1. fcc thorium, starting from the I4/mmm structure: DFT (PBEsol) DOS near E<sub>F</sub> (about ±0.2 eV) 1.282 states/eV per atom, average v<sub>F</sub> 6.793 10⁵ m/s
2. monoclinic B<sub>2</sub>NAs (C2/m), (001)-plane biaxial strain: -3%, cell clamped out of plane: GFN1-xTB (tight binding) DOS near E<sub>F</sub> (about ±0.2 eV) 0.086 states/eV per atom, strain energy 20.02 meV/atom, mean in-plane stress σ<sub>∥</sub> (positive = tensile) -11.36 GPa
3. tetragonal IrPdGe (P4/nmm): DFT (PBE) DOS near E<sub>F</sub> (about ±0.2 eV) 0.699 states/eV per atom, ħω_p (directional average) 4.409 eV, intraband plasma energy for polarisation parallel to the basal plane 4.683 eV, bare c-axis plasma frequency ω<sub>p</sub>,c 3.802 eV, direction-averaged ρλ 10.89 10⁻¹⁶ Ω m², ρ<sub>0λ</sub> within the basal plane 10.06 10⁻¹⁶ Ω m²
4. bcc Fe (Im-3m): DFT (PBE) DOS near E<sub>F</sub> (about ±0.2 eV) 0.961 states/eV per atom, average v<sub>F</sub> 3.953 10⁵ m/s, spin polarisation near the Fermi level 47.43 %, largest single-site spin moment (m<sub>max</sub>) 2.231 μ_B; vs experiment: ordered moment 2.2 μB (for Fe, neutron scattering)